Relaxed structures from a DFT study of interstitial Zn in MgAl2O4 (Fd-3m)

They can include metastable forms and reference structures, such as a clean host or a free molecule. Learned potentials proposed many of the starting structures, and made any amorphous part.

A periodic cell (Al24Mg12O48Zn), relaxed in HSE06 with forces of up to 0.15 eV/Å left:
85
Lattice="-8.0847 -4.0424 4.0424 -4.0424 4.0424 8.0847 -4.0424 8.0847 -4.0424" pbc="T T T"
Al -4.017 6.086 -1.94
Al -6.059 8.103 -1.949
O -5.935 6.204 -1.834
O -9.992 3.932 -0.1
Al -8.085 4.045 0.019
Al -6.046 6.043 0.036
O -4.129 6.203 -0.05
O -5.953 8 0.043
Al -2.021 2.073 0.147
O -6.181 4.152 0.11
O -7.97 5.949 0.121
O -3.902 1.921 0.199
Mg -7.203 9.267 0.885
Mg -7.095 0.901 0.962
Mg -11.087 5.049 1.071
O -7.994 4.153 1.908
O -6.162 5.964 1.932
O -3.9 0.095 1.971
O -10.195 1.944 1.991
O -2.13 1.918 2.027
Al -4.079 2.016 2.019
Al -6.093 3.978 2.014
Al -8.071 6.032 2.05
Al -10.054 8.08 2.04
Al -10.101 0.013 2.135
O -5.973 2.045 2.054
O -4.211 3.922 2.138
O -8.21 -0.15 2.183
O -12.231 3.962 2.218
O -9.936 6.194 2.165
O -8.029 7.996 2.163
Mg -5.891 7.875 2.356
Mg -5.069 -1.061 2.999
Mg -9.025 3.025 3.119
O -4.242 2.169 3.869
O -6.124 3.752 3.85
O -8.18 -1.923 4.015
Al -6.094 1.942 3.961
O -8.154 6.199 3.965
O -9.931 7.999 3.957
O -9.949 -0.058 4.077
Al -8.06 -0.024 4.102
O -7.911 1.832 4.138
Al -4.181 4.024 4.099
Al -12.077 4.072 4.085
Al -10.052 6.087 4.081
O -6.114 0.057 4.178
O -10.172 4.191 4.186
O -11.965 5.992 4.179
Al -8.07 8.105 4.153
O -6.179 8.239 4.233
O -7.965 10.021 4.246
O -4.874 5.649 4.563
Mg -6.818 5.166 5.008
Mg -11.057 9.091 5.111
Mg -11.065 1.068 5.178
O -6.068 1.874 5.948
O -7.884 0.102 6.005
Al -7.917 2.059 6.041
O -9.701 2.195 6.024
O -3.899 4.033 6.049
O -12.058 4.22 5.968
O -10.175 5.974 5.983
O -7.975 8.237 6.038
Al -9.911 4.07 6.063
Al -12.083 6.095 6.09
O -7.997 3.997 6.179
O -14.044 6.061 6.204
O -12.262 7.978 6.178
O -6.093 6.262 6.448
Mg -9.057 -0.972 7.109
Mg -9.039 7.051 7.143
Zn -12.098 2.447 7.167
Mg -5.065 3.01 7.164
O -9.832 3.989 7.945
Al -9.935 2.012 8.027
O -8.08 2.133 7.995
O -12.232 6.187 7.993
Al -7.979 4.075 8.097
O -10.259 0.09 8.215
Al -14.14 6.092 8.179
O -6.115 4.171 8.294
O -10.291 1.91 9.939
Al -10.139 -0.002 10.113
Al -12.239 1.975 10.208

A periodic cell (Al24Mg12O48Zn, charge -1, net moment 1 μB), relaxed in HSE06 with forces of up to 0.13 eV/Å left:
85
Lattice="-8.0847 -4.0424 4.0424 -4.0424 4.0424 8.0847 -4.0424 8.0847 -4.0424" pbc="T T T"
O -5.923 6.287 -2.159
Al -3.923 6.06 -2.077
Al -6.378 6.237 -0.433
O -10.047 3.887 -0.174
O -5.923 7.99 -0.228
Al -2.033 2.046 -0.071
O -3.942 1.924 0.112
Al -8.187 3.892 0.056
O -8.067 5.901 0.119
O -6.455 3.494 0.473
Mg -7.075 1.112 0.956
Mg -11.075 5.068 0.953
Zn -5.05 5.247 1.023
Mg -7.058 9.008 1.005
O -10.122 1.81 1.694
O -2.101 1.93 1.849
O -3.884 0.092 1.907
Al -1.922 0.094 1.886
Al -4.039 1.992 2.032
O -8.316 4.04 1.996
O -8.151 -0.125 2.08
O -12.199 3.976 2.053
Al -8.203 5.976 2.121
O -8.218 7.904 2.117
Al -10.147 8.038 2.053
O -4.038 3.837 2.152
O -10.062 6.175 2.166
O -5.956 1.948 2.319
Al -6.516 3.746 2.279
O -6.459 5.621 2.44
Mg -5.118 -0.979 2.989
Mg -5.042 6.968 2.957
Mg -9.428 2.873 3.15
O -11.439 2.306 3.677
O -8.18 -1.917 3.886
O -9.951 -0.138 3.853
O -10.034 7.989 3.925
Al -8.076 -0.014 4.006
O -4.101 2.075 3.965
Al -12.017 4.013 4.028
Al -4.026 4.006 4.031
O -8.312 6.211 4.026
Al -8.106 8.055 4.036
O -6.217 8.095 4.045
Al -6.01 1.909 4.15
O -5.965 3.76 4.054
Al -10.138 6.11 4.121
O -7.974 9.957 4.085
O -6.185 0.044 4.211
O -8.004 1.885 4.169
O -10.13 4.296 4.246
O -12.027 5.953 4.154
Mg -7.084 5.073 4.983
Mg -11.155 9.075 5.014
Mg -10.834 1.014 5.077
O -3.924 4.139 5.931
O -12.009 4.167 5.933
O -7.967 8.2 5.935
O -8.017 0.107 5.954
O -6.173 1.852 6.003
Al -12.149 6.043 6.045
O -10.254 6.024 6.025
Al -6.032 8.053 5.957
Al -8.066 2.043 6.076
Al -10.085 4.111 6.098
O -14.067 6.163 6.081
O -5.941 6.168 6.114
O -9.923 2.193 6.219
O -8.158 3.963 6.187
O -12.235 7.97 6.194
Mg -9.102 -1.037 7.075
Mg -5.046 3.031 7.054
Mg -9.163 7.188 7.164
O -12.368 6.05 7.881
O -8.184 2.159 7.985
O -9.982 3.961 7.997
Al -14.186 5.969 7.96
Al -10.099 2.04 8.085
Al -8.075 4.068 8.067
O -6.16 4.211 8.112
O -10.184 0.119 8.187
O -11.999 1.879 8.196
O -10.207 1.899 9.979
Al -10.106 -0.014 10.078
Al -12.117 2.014 10.071

A periodic cell (Al24Mg12O48Zn, charge -2), relaxed in HSE06:
85
Lattice="-8.0847 -4.0424 4.0424 -4.0424 4.0424 8.0847 -4.0424 8.0847 -4.0424" pbc="T T T"
Al -3.982 6.161 -2.015
Al -6.05 8.065 -1.988
O -5.902 6.181 -1.926
O -9.779 4.041 -0.201
Al -7.95 4.032 -0.094
O -4.092 6.169 -0.094
O -5.993 7.907 -0.073
Al -2.025 1.994 -0.021
O -6.044 4.154 0.025
Al -6.001 6.045 -0.038
O -3.923 1.862 0.113
O -7.89 5.906 0.062
Mg -11.163 4.805 0.913
Mg -7.104 1.058 1.048
Mg -7.019 9.063 1.038
O -7.732 3.999 1.792
O -3.918 0.068 1.947
O -2.144 1.872 1.897
Al -5.916 4.031 1.929
O -6.087 5.905 1.855
O -10.126 1.903 1.952
Al -3.999 1.976 2.029
Al -8.017 5.868 1.963
O -8.177 7.76 2.039
O -8.217 -0.127 2.104
O -5.859 2.113 2.068
O -4.036 3.894 2.115
O -9.738 5.313 2.217
O -12.268 4.024 2.301
Mg -9.167 3.296 2.906
Mg -5.057 -1.026 3.104
Zn -10.882 6.751 3.055
Mg -5.134 7.027 3.096
O -9.389 9.133 3.635
O -10.127 -0.179 3.78
O -5.855 3.929 3.818
O -8.202 -1.914 3.939
Al -6.147 2.088 3.907
Al -8.186 0.059 4.004
O -8.038 2.046 3.977
O -4.131 2.093 3.952
O -7.831 5.954 3.955
Al -8.149 7.896 4.018
O -6.23 0.207 4.141
Al -12.166 4.045 4.133
Al -4.011 4.015 4.06
O -6.275 8.277 4.095
O -12.307 5.888 4.222
O -10.235 4.062 4.402
O -7.695 10.727 4.37
Al -9.546 5.734 4.513
Mg -10.92 9.016 4.874
Mg -10.962 1.002 5.055
Mg -6.851 4.788 5.177
O -8.668 0.39 5.692
O -6.325 2.167 5.751
O -7.98 8.258 5.865
Al -5.879 0.4 6.028
Al -8.246 2.102 5.972
O -3.957 4.136 5.968
Al -6.085 8.102 6.006
O -12.126 4.16 6.051
Al -12.158 6.072 6.052
O -5.941 6.141 6.145
O -12.128 7.952 6.074
Al -14.108 8.093 6.069
O -8.284 3.974 6.206
O -10.221 5.825 6.221
O -14.078 6.211 6.212
O -10.16 2.222 6.312
Al -10.266 3.996 6.286
Mg -9.216 -0.926 6.998
Mg -8.98 7.083 7.058
Mg -5.048 2.931 7.159
O -12.225 6.169 7.946
O -8.199 2.113 7.952
O -10.003 3.903 8.132
Al -8.085 4.003 8.128
Al -14.106 6.174 8.114
O -10.23 0.124 8.243
O -12.037 1.901 8.239
Al -10.105 2.014 8.16
O -6.186 4.14 8.19
O -10.217 1.908 10.035
Al -12.132 1.999 10.129

A periodic cell (Al24Mg12O48Zn, charge +2), relaxed in DD-RSH-CAM:
85
Lattice="-8.0847 -4.0424 4.0424 -4.0424 4.0424 8.0847 -4.0424 8.0847 -4.0424" pbc="T T T"
Al -4.009 6.064 -2.073
O -5.907 6.202 -1.951
Al -6.042 8.068 -2.018
O -9.872 3.857 -0.154
O -4.17 6.255 -0.218
O -5.909 7.986 -0.132
Al -2.005 2.017 -0.01
Al -7.994 4.013 -0.011
Al -6.054 6.084 -0.026
O -3.886 1.913 0.15
O -6.094 4.174 0.125
O -7.928 5.94 0.122
Mg -10.942 4.95 0.841
Mg -7.019 1.003 1.039
Mg -7.011 9.111 1.002
O -3.879 0.148 1.935
O -10.181 1.913 1.923
O -2.051 1.979 1.927
O -7.916 4.161 1.905
O -6.099 5.949 1.899
Al -10.071 0.014 2.027
Al -4.034 2.018 2.048
Al -6.02 4.065 2.029
Al -8.01 6.053 2.019
Al -10.014 8.092 2.04
O -5.894 2.171 2.149
O -12.193 4.076 2.112
O -10.044 6.157 2.141
O -8.147 7.944 2.128
O -8.171 -0.103 2.187
O -3.968 3.959 2.154
Zn -12.259 6.239 2.439
Mg -9.023 3.026 3.036
Mg -4.991 -0.993 3.062
Mg -5.01 7.068 3.067
O -5.892 3.951 3.935
O -8.144 6.154 3.918
O -9.923 7.944 3.932
O -8.154 -1.898 4.01
Al -8.02 0.027 4.036
O -4.124 2.159 3.951
Al -8.03 8.076 4.047
O -9.962 -0.09 4.058
Al -6.014 2.033 4.066
Al -12.075 4.031 4.09
Al -4.03 4.066 4.138
Al -9.999 6.026 4.11
O -6.137 0.121 4.188
O -7.914 1.906 4.197
O -10.15 4.098 4.195
O -11.893 5.887 4.229
O -6.135 8.187 4.177
O -7.912 9.994 4.154
Mg -11.223 1.168 4.883
Mg -11.079 9.062 5.031
Mg -7.028 5.055 5.08
O -7.978 0.064 5.977
O -6.147 1.89 5.986
O -11.944 4.098 5.97
O -3.891 4.161 6.015
O -10.142 5.914 5.981
O -7.922 8.198 5.968
Al -8.018 2.052 6.098
Al -10.061 4.027 6.091
Al -12.062 6.047 6.092
Al -14.062 8.046 6.054
O -9.961 1.983 6.202
O -8.168 3.911 6.197
O -13.958 6.143 6.181
O -5.911 6.201 6.226
O -12.157 7.945 6.183
Mg -9.937 -0.115 6.415
Mg -5.025 3.026 7.109
Mg -9.048 7.066 7.087
O -8.166 2.141 7.994
O -9.952 3.904 7.988
O -12.159 6.144 7.983
Al -8.046 4.043 8.108
Al -14.07 6.027 8.074
Al -10.074 2.049 8.185
O -6.145 4.181 8.221
O -10.212 0.152 8.256
O -11.985 1.927 8.267
O -10.176 1.914 10.061
Al -12.08 2.022 10.149

A periodic cell (Al24Mg12O48Zn, charge +1, net moment 1 μB), relaxed in DD-RSH-CAM with forces of up to 0.12 eV/Å left:
85
Lattice="-8.0847 -4.0424 4.0424 -4.0424 4.0424 8.0847 -4.0424 8.0847 -4.0424" pbc="T T T"
Al -4.026 6.068 -2.061
Al -6.038 8.059 -2.021
O -5.945 6.175 -1.936
O -4.193 6.226 -0.182
O -9.914 3.899 -0.12
O -5.913 7.987 -0.126
Al -1.992 2.006 -0.016
Al -8.019 4.032 0.008
Al -6.061 6.076 -0.027
O -3.899 1.894 0.118
O -6.105 4.166 0.128
O -7.921 5.943 0.122
Mg -11.017 5.021 0.922
Mg -7.016 1.01 1.03
Mg -7.006 9.127 1.004
O -3.897 0.115 1.917
O -10.182 1.905 1.931
O -2.159 1.952 1.912
O -7.902 4.155 1.911
O -6.106 5.95 1.904
Al -10.069 0.019 2.02
Al -4.034 1.998 2.029
Al -6.017 4.062 2.024
Al -8.006 6.062 2.032
Al -10.007 8.089 2.038
O -5.885 2.167 2.136
O -12.199 3.909 2.109
O -3.983 3.964 2.145
O -8.122 7.974 2.144
O -8.176 -0.079 2.161
O -9.881 6.153 2.153
Zn -12.299 6.296 2.581
Mg -9.026 3.031 3.022
Mg -4.997 -1.014 3.056
Mg -5.022 7.065 3.071
O -8.154 -1.899 3.873
O -4.125 2.154 3.939
O -5.884 3.953 3.924
O -9.922 7.942 3.938
Al -8.009 0.018 4.029
O -8.115 6.171 3.954
O -9.956 -0.094 4.063
Al -6.006 2.034 4.058
Al -12.08 4.009 4.092
Al -4.022 4.057 4.116
Al -9.977 6.022 4.116
Al -8.02 8.083 4.051
O -6.124 0.117 4.178
O -7.895 1.926 4.159
O -10.151 4.091 4.199
O -6.129 8.201 4.177
O -7.918 9.984 4.157
O -11.878 5.864 4.32
Mg -11.218 1.166 4.895
Mg -11.096 9.054 5.029
Mg -7.02 5.046 5.081
O -7.952 0.186 5.962
O -6.112 1.912 5.966
O -11.942 4.08 5.993
O -3.886 4.154 5.984
O -10.126 5.906 6.005
O -7.924 8.21 5.975
Al -7.998 2.056 6.078
Al -10.061 4.021 6.095
Al -12.06 6.043 6.129
Al -14.075 8.058 6.063
O -9.966 1.996 6.195
O -8.165 3.904 6.187
O -13.967 6.159 6.202
O -5.933 6.213 6.203
O -12.172 7.952 6.203
Mg -9.922 -0.131 6.375
Mg -5.001 3.031 7.104
Mg -9.044 7.074 7.088
O -8.161 2.144 7.983
O -9.955 3.901 7.983
O -12.175 6.161 7.999
Al -8.047 4.036 8.101
Al -14.091 6.052 8.094
O -10.203 0.143 8.232
O -11.983 1.923 8.248
Al -10.066 2.042 8.163
O -6.142 4.168 8.209
O -10.168 1.908 10.029
Al -12.084 2.029 10.119

A periodic cell (Al24Mg12O48Zn), relaxed in DD-RSH-CAM with forces of up to 0.12 eV/Å left:
85
Lattice="-8.0847 -4.0424 4.0424 -4.0424 4.0424 8.0847 -4.0424 8.0847 -4.0424" pbc="T T T"
Al -6.057 8.103 -1.953
Al -4.018 6.084 -1.936
O -5.934 6.205 -1.832
O -9.983 3.921 -0.098
O -4.136 6.208 -0.052
Al -8.082 4.04 0.017
Al -6.048 6.041 0.034
O -5.953 7.996 0.039
Al -2.025 2.078 0.141
O -6.179 4.153 0.126
O -7.967 5.941 0.126
O -3.895 1.927 0.205
Mg -7.199 9.27 0.883
Mg -7.085 0.904 0.961
Mg -11.087 5.049 1.064
O -7.983 4.158 1.903
O -6.163 5.982 1.926
O -3.892 0.103 1.967
O -10.198 1.933 1.985
O -2.131 1.916 2.017
Al -4.077 2.02 2.02
Al -6.089 3.979 2.022
Al -10.063 8.082 2.036
Al -10.104 0.012 2.135
O -5.965 2.047 2.058
Al -8.067 6.034 2.05
O -8.216 -0.154 2.18
O -4.213 3.925 2.152
O -12.234 3.96 2.216
O -9.929 6.201 2.161
O -8.026 7.996 2.162
Mg -5.908 7.9 2.338
Mg -5.063 -1.057 3.005
Mg -9.028 3.025 3.109
O -6.122 3.743 3.848
O -4.245 2.163 3.871
O -8.187 -1.918 4.011
Al -6.101 1.946 3.961
O -8.155 6.204 3.96
O -9.927 7.996 3.951
O -9.948 -0.057 4.075
Al -8.069 -0.021 4.098
O -7.912 1.83 4.138
Al -4.185 4.005 4.112
Al -12.075 4.074 4.079
Al -10.048 6.084 4.077
O -6.125 0.064 4.176
O -10.169 4.193 4.189
O -11.957 5.991 4.176
Al -8.069 8.103 4.154
O -6.187 8.243 4.223
O -7.965 10.013 4.254
O -4.854 5.606 4.586
Mg -6.807 5.165 5.006
Mg -11.065 9.089 5.107
Mg -11.066 1.072 5.176
O -12.077 4.225 5.947
O -7.885 0.1 5.996
O -6.085 1.869 5.952
Al -7.929 2.056 6.037
O -9.707 2.206 6.025
O -10.174 5.964 5.976
O -7.973 8.238 6.035
O -3.882 4.011 6.06
Al -9.889 4.073 6.058
Al -12.081 6.089 6.086
O -7.992 3.989 6.183
O -14.035 6.051 6.212
O -12.262 7.965 6.182
O -6.091 6.271 6.449
Mg -9.06 -0.972 7.113
Mg -9.043 7.053 7.14
Zn -12.128 2.476 7.205
Mg -5.062 3.003 7.168
O -9.813 4.007 7.934
Al -9.939 2.028 8.029
O -8.092 2.136 7.993
O -12.232 6.183 7.988
Al -7.979 4.081 8.094
O -10.26 0.093 8.227
Al -14.139 6.091 8.18
O -6.124 4.173 8.297
O -10.291 1.902 9.949
Al -10.134 -0.001 10.115
Al -12.241 1.971 10.217

A periodic cell (Al24Mg12O48Zn, charge -1, net moment 1 μB), relaxed in DD-RSH-CAM with forces of up to 0.14 eV/Å left:
85
Lattice="-8.0847 -4.0424 4.0424 -4.0424 4.0424 8.0847 -4.0424 8.0847 -4.0424" pbc="T T T"
Al -3.914 6.061 -2.079
O -5.933 6.296 -2.148
Al -6.374 6.256 -0.432
O -10.038 3.885 -0.179
O -5.923 7.997 -0.236
Al -2.033 2.042 -0.067
O -3.94 1.921 0.115
Al -8.184 3.89 0.053
O -8.05 5.903 0.113
O -6.458 3.51 0.476
Mg -7.078 1.103 0.957
Mg -11.077 5.064 0.954
Zn -5.045 5.258 1.04
Mg -7.059 9.018 1.004
O -10.123 1.803 1.693
O -2.103 1.922 1.846
O -3.893 0.107 1.898
Al -1.927 0.093 1.886
Al -4.041 1.998 2.032
O -12.208 3.974 2.048
O -8.316 4.041 1.993
O -8.156 -0.132 2.085
Al -8.201 5.977 2.125
O -8.217 7.903 2.123
Al -10.142 8.035 2.056
O -4.036 3.832 2.157
O -10.053 6.176 2.163
O -5.969 1.959 2.318
Al -6.531 3.745 2.276
O -6.471 5.606 2.433
Mg -5.117 -0.98 2.993
Mg -5.042 6.963 2.96
Mg -9.432 2.881 3.143
O -11.432 2.321 3.664
O -8.182 -1.916 3.882
O -9.948 -0.145 3.855
O -10.029 7.988 3.926
Al -8.079 -0.018 4.008
O -4.11 2.077 3.962
O -5.974 3.757 4.044
Al -12.008 4.018 4.026
Al -4.026 4.002 4.03
O -8.313 6.213 4.023
Al -8.102 8.053 4.037
Al -6.017 1.915 4.142
Al -10.134 6.111 4.12
O -6.217 8.094 4.051
O -7.967 9.953 4.087
O -6.191 0.054 4.213
O -8.013 1.875 4.178
O -10.132 4.301 4.249
O -12.017 5.953 4.154
Mg -7.085 5.073 4.989
Mg -11.153 9.078 5.016
Mg -10.831 1.031 5.063
O -3.922 4.138 5.928
O -12 4.176 5.929
O -7.962 8.205 5.931
O -8.008 0.104 5.954
O -6.18 1.848 5.992
Al -12.145 6.039 6.044
O -10.253 6.02 6.02
Al -6.031 8.051 5.959
Al -8.069 2.039 6.078
Al -10.083 4.11 6.097
O -14.061 6.164 6.09
O -5.938 6.172 6.123
O -9.918 2.191 6.224
O -8.162 3.958 6.192
O -12.24 7.957 6.192
Mg -9.101 -1.041 7.072
Mg -5.048 3.026 7.055
Mg -9.165 7.176 7.168
O -12.367 6.054 7.879
O -8.186 2.162 7.982
O -9.982 3.954 7.99
Al -14.179 5.965 7.966
Al -10.099 2.035 8.088
Al -8.078 4.069 8.067
O -6.164 4.211 8.119
O -10.187 0.116 8.19
O -11.998 1.872 8.204
O -10.209 1.895 9.978
Al -10.107 -0.017 10.078
Al -12.116 2.011 10.072

A periodic cell (Al24Mg12O48Zn, charge -2), relaxed in DD-RSH-CAM with forces of up to 0.20 eV/Å left:
85
Lattice="-8.0847 -4.0424 4.0424 -4.0424 4.0424 8.0847 -4.0424 8.0847 -4.0424" pbc="T T T"
Al -3.979 6.168 -2.013
Al -6.052 8.068 -1.985
O -5.895 6.189 -1.921
O -9.777 4.033 -0.209
Al -7.953 4.031 -0.094
O -4.097 6.179 -0.096
O -5.994 7.903 -0.075
Al -2.026 1.993 -0.024
O -6.047 4.159 0.029
Al -6.002 6.046 -0.035
O -3.92 1.859 0.116
O -7.889 5.898 0.063
Mg -11.157 4.79 0.911
Mg -7.1 1.054 1.046
Mg -7.017 9.063 1.035
O -7.725 4.004 1.787
O -3.916 0.076 1.94
O -2.151 1.871 1.892
Al -5.918 4.027 1.935
O -6.09 5.896 1.855
O -10.127 1.907 1.951
Al -4.002 1.979 2.028
Al -8.017 5.86 1.961
O -8.177 7.75 2.048
O -8.221 -0.128 2.109
O -5.859 2.115 2.077
O -4.041 3.895 2.116
O -9.733 5.313 2.206
O -12.273 4.024 2.303
Mg -9.157 3.295 2.907
Zn -10.891 6.739 3.039
Mg -5.055 -1.026 3.096
Mg -5.132 7.03 3.089
O -9.384 9.124 3.639
O -10.125 -0.183 3.775
O -5.853 3.917 3.825
O -8.209 -1.914 3.933
Al -6.144 2.081 3.917
O -4.123 2.099 3.945
Al -8.189 0.061 4.005
O -8.028 2.045 3.976
O -7.845 5.955 3.962
Al -8.14 7.899 4.024
O -6.228 0.208 4.143
Al -4.012 4.013 4.062
Al -12.174 4.051 4.131
O -6.273 8.278 4.103
O -12.313 5.884 4.226
O -10.237 4.077 4.399
O -7.691 10.725 4.377
Al -9.544 5.734 4.521
Mg -10.92 9.035 4.88
Mg -10.958 1.002 5.055
Mg -6.853 4.8 5.17
O -8.681 0.398 5.684
O -6.326 2.149 5.754
O -7.973 8.262 5.868
Al -5.861 0.405 6.032
Al -8.248 2.102 5.968
O -3.954 4.14 5.964
O -12.12 4.161 6.045
Al -6.086 8.109 6.012
Al -12.162 6.069 6.052
O -5.936 6.14 6.15
O -12.131 7.944 6.079
Al -14.109 8.092 6.067
O -8.277 3.963 6.209
O -10.218 5.817 6.216
O -14.077 6.214 6.217
O -10.158 2.232 6.314
Al -10.263 3.998 6.277
Mg -9.226 -0.92 6.992
Mg -8.987 7.085 7.063
Mg -5.046 2.925 7.171
O -8.206 2.119 7.946
O -12.228 6.172 7.945
O -10.002 3.901 8.12
Al -8.085 4.003 8.125
Al -14.107 6.176 8.114
O -10.235 0.131 8.243
O -12.037 1.898 8.243
Al -10.11 2.018 8.156
O -6.19 4.141 8.197
O -10.222 1.904 10.026
Al -12.135 1.999 10.13

A periodic cell (Al24Mg12O48Zn, charge +1, net moment 1 μB), relaxed in HSE06:
85
Lattice="-8.0847 -4.0424 4.0424 -4.0424 4.0424 8.0847 -4.0424 8.0847 -4.0424" pbc="T T T"
Al -3.998 6.07 -2.007
Al -6.025 8.101 -2.014
O -5.932 6.207 -1.887
O -4.109 6.183 -0.158
O -9.96 3.905 -0.1
Al -1.964 2.009 0.015
Al -8.048 4.038 0.016
Al -6.034 6.047 -0.016
O -5.916 7.994 0.024
O -3.879 1.899 0.109
O -6.14 4.163 0.116
O -7.945 5.944 0.115
Mg -7.178 9.256 0.851
Mg -7.058 0.965 0.984
Mg -11.055 5.049 1.034
O -3.885 0.12 1.936
O -10.164 1.909 1.949
O -2.097 1.908 1.939
O -7.949 4.152 1.919
O -6.2 5.989 1.916
Al -10.031 -0.028 2.028
Al -4.029 2.024 1.979
Al -6.042 4.018 2.017
Al -8.08 6.038 2.03
Al -10.052 8.106 2.025
O -5.952 2.127 2.097
O -4.114 3.912 2.096
O -9.935 6.205 2.134
O -8.025 8.009 2.14
O -8.124 -0.131 2.164
O -12.212 3.963 2.157
Mg -5.872 7.947 2.327
Mg -5.004 -1.01 3.043
Mg -9.039 3.026 3.058
O -9.915 -0.142 3.932
O -4.197 2.187 3.855
O -5.921 3.951 3.914
O -8.163 6.19 3.941
O -9.93 7.999 3.929
O -8.13 -1.927 3.968
Al -6.063 2.036 4.013
Al -12.049 4.06 4.029
Al -8.018 -0.01 4.056
Al -4.003 4.019 4.084
Al -10.049 6.077 4.058
Al -8.059 8.094 4.116
O -6.099 0.121 4.167
O -7.926 1.904 4.164
O -10.161 4.156 4.173
O -11.944 5.973 4.157
O -6.144 8.211 4.193
O -7.938 10.005 4.2
Mg -11.018 0.983 4.971
Mg -7.004 5.087 5.046
Mg -11.061 9.087 5.083
O -6.1 1.914 5.947
O -7.9 0.111 5.961
O -3.867 4.08 5.995
O -11.987 4.227 5.966
O -10.148 5.961 5.969
O -7.929 8.192 5.989
Al -8.002 2.021 6.076
Al -10.005 4.047 6.079
Al -12.037 6.103 6.077
Al -14.109 8.061 6.09
O -9.884 2.106 6.187
O -8.114 3.936 6.18
O -14.009 6.042 6.19
O -5.885 6.153 6.205
O -12.207 7.954 6.182
Zn -12.297 2.254 6.61
Mg -9.027 -1.008 7.062
Mg -5.021 3.021 7.116
Mg -9.041 7.073 7.106
O -8.11 2.124 7.999
O -9.926 3.904 7.983
O -12.198 6.184 7.984
Al -8.021 4.038 8.092
O -10.155 0.051 8.23
Al -9.983 1.984 8.154
O -6.124 4.153 8.221
Al -14.103 6.08 8.162
O -11.894 1.843 8.364
O -10.127 1.866 10.05
Al -12.061 2 10.179

A periodic cell (Al24Mg12O48Zn, charge +1, net moment 1 μB), relaxed in DD-RSH-CAM with forces of up to 0.12 eV/Å left:
85
Lattice="-8.0847 -4.0424 4.0424 -4.0424 4.0424 8.0847 -4.0424 8.0847 -4.0424" pbc="T T T"
Al -3.999 6.071 -2.008
Al -6.026 8.103 -2.022
O -5.932 6.213 -1.882
O -4.112 6.186 -0.169
O -9.955 3.901 -0.102
Al -1.963 2.01 0.009
Al -8.047 4.036 0.017
Al -6.034 6.049 -0.016
O -5.913 7.991 0.021
O -3.876 1.899 0.114
O -6.142 4.168 0.124
O -7.941 5.937 0.118
Mg -7.176 9.251 0.852
Mg -7.054 0.97 0.987
Mg -11.059 5.052 1.03
O -3.881 0.125 1.933
O -10.168 1.908 1.944
O -2.098 1.906 1.931
O -7.939 4.157 1.917
O -6.201 5.995 1.913
Al -4.026 2.026 1.982
Al -6.038 4.017 2.022
Al -8.076 6.04 2.029
Al -10.06 8.105 2.024
O -5.945 2.133 2.106
O -4.115 3.909 2.109
O -9.927 6.209 2.136
O -8.025 8.006 2.145
O -8.13 -0.133 2.161
O -12.218 3.963 2.161
Mg -5.88 7.954 2.333
Mg -5.001 -1.011 3.045
Mg -9.039 3.028 3.056
O -9.914 -0.144 3.922
O -4.193 2.183 3.86
O -5.913 3.945 3.916
O -8.167 6.196 3.939
O -9.927 7.995 3.924
O -8.133 -1.923 3.957
Al -8.019 -0.01 4.05
Al -6.061 2.034 4.016
Al -12.051 4.061 4.029
Al -3.995 4.009 4.092
Al -10.048 6.077 4.058
Al -8.064 8.099 4.116
O -6.105 0.124 4.171
O -7.92 1.901 4.165
O -10.166 4.159 4.178
O -11.937 5.968 4.159
O -6.161 8.228 4.189
O -7.941 10.008 4.206
Mg -11.016 0.978 4.964
Mg -7.006 5.084 5.046
Mg -11.062 9.088 5.081
O -6.106 1.907 5.946
O -7.902 0.113 5.953
O -3.857 4.08 5.993
O -11.995 4.228 5.962
O -10.154 5.955 5.966
O -7.929 8.197 5.984
Al -8.006 2.02 6.074
Al -10.007 4.047 6.08
Al -12.04 6.098 6.078
Al -14.103 8.063 6.095
O -9.881 2.11 6.195
O -8.122 3.932 6.186
O -14.008 6.039 6.196
O -5.882 6.159 6.202
O -12.207 7.946 6.187
Zn -12.299 2.253 6.623
Mg -9.026 -1.012 7.064
Mg -5.022 3.022 7.114
Mg -9.044 7.074 7.104
O -8.115 2.129 7.997
O -9.922 3.899 7.981
O -12.203 6.186 7.983
Al -8.02 4.041 8.093
O -10.151 0.048 8.241
Al -9.977 1.98 8.158
O -6.129 4.159 8.219
Al -14.108 6.084 8.163
O -11.878 1.822 8.362
O -10.126 1.864 10.047
Al -14.075 4.016 10.106
Al -12.06 2.001 10.171
